Computed values

Calculations on conduction electrons in MgZn2-type HfAl₂ with HSE06 + spin-orbit coupling yield a Seebeck coefficient at 600 K (doping 1e+18 per cm³) of -2 μV/K, a Seebeck coefficient at 600 K (doping 1e+19 per cm³) of -3 μV/K and a Seebeck coefficient at 600 K (doping 1e+20 per cm³) of -7 μV/K.

Calculations on FeV₂O₄ (space group No. 227) with r²SCANh yield a calculated least direct gap of 1.25 eV.

Calculations on ZnSnSbAs (space group No. 160) with r²SCAN+rVV10 yield a rms displacement along one axis at 0 K (Zn) of 0.051 Å, a rms displacement along one axis at 0 K (Sn) of 0.041 Å, a rms displacement along one axis at 0 K (Sb) of 0.040 Å and a rms displacement along one axis at 0 K (As) of 0.044 Å.

Calculations on Cr₂GeC MAX phase with r2SCAN yield a lowest plasmon of 19.28 eV and a width of hyperbolic range of 0.00 eV.

Calculations on Fe4Co5 (space group I4/mmm) with r²SCAN + spin-orbit coupling yield an orbital moments (spins along c, Fe) of 0.055 μB and an orbital moments (spins along a, Fe) of 0.054 μB.

With r²SCAN+rVV10, we obtain for Cs₂AuNbS₄ (space group No. 70) a field gradient Vzz (Au) of -14.2 ×10²¹ V/m² and a field gradient's asymmetry (Au) of 0.17.

Calculations on Ti₂Fe₂Pt₂GaAl (space group No. 115) with r2SCAN yield a field gradient Vzz (Pt) of -3.20 ×10²¹ V/m² and a field gradient's asymmetry (Pt) of 0.91.

Calculations on the 193Ir Mössbauer parameters of Sr₂IrN (space group No. 122) with r²SCAN+rVV10 yield a quadrupole splitting (Ir) of -8.89 mm/s, a field gradient Vzz (Ir) of -57.6 ×10²¹ V/m² and a field gradient's asymmetry (Ir) of 0.00.

With r²SCAN with HSE06 band edges, we obtain for substitutional Li on the Hg site (Li_Hg) in Na₂HgO₂ (space group No. 139) (growth conditions most conducive to defect formation) (remark: further charges may be stable) a formation energy with Fermi level in mid gap of 1.21 eV.

With r²SCAN+rVV10, we obtain for Ce₂OBr₃ (space group No. 12) a mean Bader basin volume (Ce) of 21.8 Å³, a mean Bader basin volume (O) of 14.4 Å³ and a mean Bader basin volume (Br) of 35.2 Å³.

Calculations on Al(111) on top of α-silicon nitride-structured Si₃N₄(101̄0) with r²SCAN+rVV10 with HSE06 band edges yield an electron barrier of 4.13 eV.

With r2SCAN, we obtain for Zr₃Rh₂ (space group No. 123) an electrons outside the atoms per formula unit of 0.06.

Calculations on holes in the valence band of alpha-BaZrF₆ with HSE06 + spin-orbit coupling (remark: The holes are so heavy that they may hop rather than move in bands, which the calculation assumes) yield a Seebeck coefficient at 600 K (doping 1e+18 per cm³) of 835 μV/K, a Seebeck coefficient at 600 K (doping 1e+19 per cm³) of 637 μV/K, a Seebeck coefficient at 600 K (doping 1e+20 per cm³) of 438 μV/K and a Seebeck coefficient at 600 K (doping 1e+21 per cm³) of 242 μV/K.

With r²SCAN + spin-orbit coupling, we obtain for holes in the valence band of Ba₃Sr₃Sb₂N₂ (space group No. 194) (remark: The undoped crystal's own electrons and holes change the coefficient by 10 μV/K or more up to 10¹⁸ per cm³ at 900 K, and the second set's often at heavier doping and lower temperature too. Those values hang on the gap, and on giving electrons and holes the same relaxation time. r2SCAN usually makes a gap too narrow. HSE06 gives these bands a gap of 1.25 eV) a highest power factor over relaxation time (300 K) of 5.5 ×10¹⁰ W/(m K² s) and a highest power factor over relaxation time (600 K) of 13 ×10¹⁰ W/(m K² s).

Calculations on the 193Ir Mössbauer spectrum of LaIrSn3 (space group Pmn21) with r2SCAN yield a quadrupole splitting (Ir) of -1.32 mm/s, a field gradient Vzz (Ir) of -7.80 ×10²¹ V/m² and a field gradient's asymmetry (Ir) of 0.78.

Calculations on LaHgTc2O8 (space group P-3m1) with r²SCAN+rVV10 yield a quadrupole coupling size (Hg) of 18.2 MHz, a highest NQR line (Hg) of 9.11 MHz, a field gradient Vzz (Tc) of -0.12 ×10²¹ V/m², a quadrupole coupling size (Tc) of 0.365 MHz and a highest NQR line (Tc) of 0.061 MHz.

With r²SCAN+rVV10 with HSE06 band edges, we obtain for substitutional Mn on the In site (Mn_In) in AgInSeS (space group No. 9) (growth conditions most conducive to defect formation) (remark: further charges may be stable) a formation energy with Fermi level in mid gap of 0.71 eV.

With r²SCAN + spin-orbit coupling, we obtain for Cr₂TiSe₄ (space group No. 12) an orbital moments (spins along [1 0 0.97], Ti) of -0.033 μB and an orbital moments (spins along b, Ti) of -0.019 μB.

Calculations on the Y(0001)/1L BiOI junction with r²SCAN+rVV10 with HSE06 band edges (remark: the sheet didn't stay whole; this method failed a lab check: a barrier's change between two contacts, against spectra) yield an electron barrier of -0.81 eV.

Calculations on BaCuVS₃ (space group No. 63) with r²SCAN + spin-orbit coupling yield a magnetic anisotropy constant of 0.027 MJ/m³ and a magnetic anisotropy energy of 0.020 meV per magnetic atom.

Calculations on Rb₂OsBr₄Cl₂ (space group No. 12) with r²SCAN+rVV10 yield a quadrupole coupling size (Os) of 479 MHz and a highest NQR line (Os) of 241 MHz.

Calculations on the interface between FeGe and Ge(111) with r2SCAN yield an interface energy of 0.91 J/m².

Calculations on Rb3U2S7 (space group C2/m) with r²SCAN+rVV10 yield a volume of 28.4 Å³/atom.

With HSE06 + spin-orbit coupling, we obtain for the ZnTe₀.₉₃₇₅S₀.₀₆₂₅–InSb₀.₃₁₂₅P₀.₆₈₇₅ heterointerface on InAs(110) (remark: this method failed a lab check: barrier for electrons) an electron barrier from the first layer into the second of -0.993 eV.

Calculations on NaHfCl₁₄ (space group No. 1) with r²SCAN+rVV10 shifted to the HSE06 gap yield an onset of direct absorption at 10 per μm of 1.51 eV and a direct absorption at 589 nm of 14 per μm.

Calculations on Y₂NiIrGa₄ (space group No. 38) with r2SCAN yield a quadrupole coupling size (Ir) of 151 MHz and a highest NQR line (Ir) of 75.4 MHz.

Calculations on Fe₅CoGa₂ (space group No. 55) with r²SCAN + spin-orbit coupling yield a magnetic anisotropy constant of 0.089 MJ/m³, a magnetic anisotropy energy of 0.0089 meV per magnetic atom, a magnetic anisotropy field of 0.13 T, a magnetic hardness parameter of 0.19 and a bound on the energy product of 165 kJ/m³.

Calculations on the N-H pair (N_O–Hᵢ) in rhombohedral LaAlO₃ (space group No. 167) with PBE0 (remark: the host may rearrange around N_O–H_i(+2)) yield a transition level above valence band (+4/+2) of 1.34 eV and a transition level above valence band (+2/0) of 1.45 eV.

With r2SCAN, we obtain for NbRuPtCu (space group Pmmm) a field gradient's asymmetry (Nb) of 0.54.

Calculations on the 193Ir Mössbauer spectrum of Ti3Ni2Ir2 (space group C2/m) with r2SCAN yield a quadrupole splitting (Ir) of 2.45 mm/s, a field gradient Vzz (Ir) of 14.1 ×10²¹ V/m² and a field gradient's asymmetry (Ir) of 0.89.

Calculations on Ta₂Co₂Au (space group No. 127) with r²SCAN + spin-orbit coupling yield a magnetic anisotropy constant of -0.38 MJ/m³ and a magnetic anisotropy energy of -0.086 meV per magnetic atom.

Experiment gives ZnSb (Pbca) a = 6.205, b = 7.746, c = 8.103 Å (orthorhombic ZnSb, 300 K, powder XRD, on the paper's own axes). With revTPSS, we obtain for orthorhombic ZnSb a lattice constant a of 6.153 Å, a lattice constant b of 7.688 Å and a lattice constant c of 8.035 Å.